Simulation summary

Q: What does r²SCAN give for PtTl2F6 (P-3m1) (-3% uniaxial strain along [1-100])?
A: The cell length a is 5.843 angstrom, the c lattice constant is 4.784 angstrom, the crystallographic density Dx is 8.249 g/cm3, the avg. NN distance rNN is 2.154 angstrom, the shortest Tl–X distance (X in the first shell) is 2.835 angstrom and the first-shell Tl bond distance (max.) is 3.053 angstrom.

Task: estimate the HSE result for Cd2 Cs2 K1 Mg2 Rb1 Sb4 (No. 42) (-1.2% uniaxial strain along [100]).
Answer: cell length a 9.640 angstrom, b lattice parameter 9.774 angstrom, c lattice constant 18.01 angstrom, crystallographic density Dx 4.504 g/cm3, avg. NN distance rNN 3.196 angstrom and shortest Rb–X distance (X in the first shell) 3.685 angstrom

Task: estimate the GGA-PBEsol result for Fe11 Mn1 Pd2 Pt2 (No. 38).
Answer: cell length a 3.810 angstrom, b lattice parameter 14.91 angstrom, c lattice constant 7.030 angstrom, crystallographic density Dx 10.58 g/cm3, avg. NN distance rNN 2.534 angstrom and shortest Pd–X distance (X in the first shell) 2.555 angstrom

Q: What does r²SCAN give for Mg1 O3 Zn2 (No. 156)?
A: The cell length a is 3.227 angstrom, the c lattice constant is 7.878 angstrom, the crystallographic density Dx is 4.747 g/cm3 and the avg. NN distance rNN is 1.969 angstrom.

Task: estimate the r²SCAN+rVV10 result for C7 Ge9 (No. 156).
Answer: cell length a 2.932 angstrom, c lattice constant 29.36 angstrom, crystallographic density Dx 5.602 g/cm3 and avg. NN distance rNN 1.965 angstrom

Task: estimate the HSE06+D3 result for As4 Te5 (No. 11) (at 0.5 GPa).
Answer: cell length a 7.895 angstrom, b lattice parameter 8.671 angstrom, c lattice constant 8.603 angstrom, crystallographic density Dx 5.404 g/cm3, avg. NN distance rNN 2.568 angstrom and shortest As–X distance (X in the first shell) 2.490 angstrom

Task: estimate the GGA-PBEsol result for Ba2 Cr1 Nb1 O6 (No. 225) (+1.6% uniaxial strain along [111]) (remark: not the ground state).
Answer: cell length a 8.010 angstrom, crystallographic density Dx 6.666 g/cm3, avg. NN distance rNN 2.164 angstrom, shortest Ba–X distance (X in the first shell) 2.813 angstrom, first-shell Ba bond distance (max.) 2.854 angstrom and average transverse strain -0.381 %
When unstrained Ba2 Cr1 Nb1 O6 (Fm-3m) is measured, a = 8.055 Å (powder, Rietveld refinement).

Q: What does r²SCAN give for ZrTi2Mo (P4/mmm)?
A: The cell length a is 3.233 angstrom, the c lattice constant is 6.935 angstrom, the crystallographic density Dx is 6.481 g/cm3 and the avg. NN distance rNN is 2.790 angstrom.

Task: estimate the GGA-PBEsol result for O4 Sc1 Ta1 (No. 65) (+1% uniaxial strain along [010]).
Answer: cell length a 6.661 angstrom, b lattice parameter 6.920 angstrom, c lattice constant 3.104 angstrom, crystallographic density Dx 6.729 g/cm3, avg. NN distance rNN 1.998 angstrom and shortest Sc–X distance (X in the first shell) 2.070 angstrom

Q: What does r²SCAN give for La3 N5 O2 Ta2 (No. 139)?
A: The cell length a is 4.072 angstrom, the c lattice constant is 20.65 angstrom, the crystallographic density Dx is 8.539 g/cm3 and the avg. NN distance rNN is 2.181 angstrom.

Task: estimate the r²SCAN result for Sc6Ru3Pd2 (Immm).
Answer: cell length a 4.574 angstrom, b lattice parameter 6.350 angstrom, c lattice constant 13.65 angstrom, crystallographic density Dx 6.584 g/cm3 and avg. NN distance rNN 2.766 angstrom

Q: What does r²SCAN+rVV10 give for PtPd2Te3Se3 (R3)?
A: The cell length a is 6.773 angstrom, the c lattice constant is 15.14 angstrom, the crystallographic density Dx is 8.511 g/cm3 and the avg. NN distance rNN is 2.607 angstrom.

Task: estimate the HSE result for In1 Nb1 O8 P2 (No. 12).
Answer: cell length a 8.744 angstrom, b lattice parameter 5.225 angstrom, c lattice constant 8.612 angstrom, crystallographic density Dx 3.357 g/cm3, avg. NN distance rNN 1.668 angstrom and angle between the a and c axes of the conventional cell 89.81 degrees

Q: What does rVV10 give for Cl2 F3 Ge1 I1 (No. 64) (at 0.5 GPa)?
A: The cell length a is 6.304 angstrom, the b lattice parameter is 8.268 angstrom, the c lattice constant is 23.80 angstrom, the crystallographic density Dx is 3.506 g/cm3, the avg. NN distance rNN is 2.074 angstrom and the ⟨dNN⟩ (Ge site, 3-fold coordination) is 1.729 angstrom.

Task: estimate the r²SCAN+D3(BJ) result for Nb1 S6 Sn2 (No. 12) (-3% uniaxial strain along [001]).
Answer: cell length a 13.47 angstrom, b lattice parameter 3.563 angstrom, c lattice constant 8.445 angstrom, crystallographic density Dx 4.383 g/cm3, avg. NN distance rNN 2.504 angstrom and shortest Nb–X distance (X in the first shell) 2.468 angstrom

Q: What does r²SCAN give for Ga1 In4 P1 Sb4 (No. 160)?
A: The cell length a is 4.498 angstrom, the c lattice constant is 55.18 angstrom, the crystallographic density Dx is 5.394 g/cm3 and the avg. NN distance rNN is 2.720 angstrom.